DFT results

AlGeBr5 (#62)
functional: a learned potential, harmonic, on a structure that the potential relaxed and DFT didn't
wavenumber of the lowest-lying q = 0 optical phonon computed with an ML potential (negative for an unstable mode): -22 cm⁻¹
MLIP highest zone-center phonon frequency without the non-analytical correction: 425 cm⁻¹
lowest cell-doubling zone-boundary phonon frequency (MLIP, imaginary modes shown as negative): -23 cm⁻¹
most negative phonon frequency (MLIP, 0 if no imaginary modes): -23 cm⁻¹
highest phonon wavenumber calculated with a machine-learning force field: 431 cm⁻¹

silver antimony telluride (#113)
functional: r2SCAN+rVV10
V/N: 31 A^3/atom
measured: AgSbTe2 (P4/mmm): volume = 27.91 Å³/atom (293 K, diffraction)